Simulation summary

- γ-TiAl [P4/mmm], +2.4% biaxial strain in the (100) plane: DFT-PBEsol lattice parameter c 4.138 Å, density 3.820 g cm⁻³, nearest-neighbor distance averaged over all atoms 2.749 Å, minimum first-shell coordination distance d_min of Ti 2.749 Å, distance from titanium to the furthest atom in its first coordination sphere 2.866 Å, perpendicular strain ε_⊥ along the (100) normal -1.583 % [experiment: TiAl (tetragonal P4/mmm): a = 2.831, c = 4.067 Å (phase in multiphase Ta-doped Ti-Al alloy, XRD Rietveld refinement); unstrained TiAl (L1_0, P4/mmm): density = 3.89 g/cm³]
- In2CO [P3m1]: optB86b-vdW mean density of states in a window of roughly ±0.2 eV centred on E_F 0.202 states/eV per atom, average v_F 4.016 10⁵ m/s
- RuBr3 [P6_3/mcm, #193], +2.4% isotropic strain within the (0001) plane: r²SCAN+D3(BJ) volume 27.4 Å3/atom [experiment: unstrained RuBr3 (P63/mcm): volume = 26.69 Å³/atom (293 K, diffraction)]
- TiNiSi4 [P2/c, #13], at 10 gigapascals: DFT-PBE mean density of states in a window of roughly ±0.4 eV centred on E_F 0.342 states/eV per atom
- VGe2As, isolated sheet, -0.5% equibiaxial in-plane strain: r²SCAN+rVV10 mean density of states in a window of roughly ±0.2 eV centred on E_F 0.371 states/eV per atom
- Sc3GaO6 [R3, #146], using the In3GaO6 cell parameters: DFT (LDA) direction-averaged hole mass m_h (harmonic mean) 1.162 m_0
- PdSi [P2_13, #198], using the NiSi cell parameters: DFT (LDA) mean density of states in a window of roughly ±0.2 eV centred on E_F 0.309 states/eV per atom
- FeAl2B6 [C2/m]: DFT-PBE net magnetic moment μ 0.22 μ_B/atom
- fluorite-type LaH2 [Fm-3m]: PW91 mean density of states in a window of roughly ±0.2 eV centred on E_F 0.317 states/eV per atom, average v_F 5.131 10⁵ m/s, Voigt–Reuss–Hill shear modulus 34.12 GPa, Hill Young's modulus E_H 86.40 GPa, C11 88.24 GPa, C12 48.19 GPa
- MgGeN2 [R3m]: DFT (LDA) volume 11.7 Å3/atom
- ordered Ba0.5Sr0.5ZrO3 [P4/mmm, #123], P4/mmm ordering, 33% unlike pairs: DFT-PBEsol total energy with respect to the Fm-3m-ordered phase -3.371 meV per atom
- WCoPtNi [Pmmm], +1.6% biaxial strain in the (001) plane, other dimensions held: DFT-PBE mean density of states in a window of roughly ±0.2 eV centred on E_F 1.366 states/eV per atom, average v_F 2.160 10⁵ m/s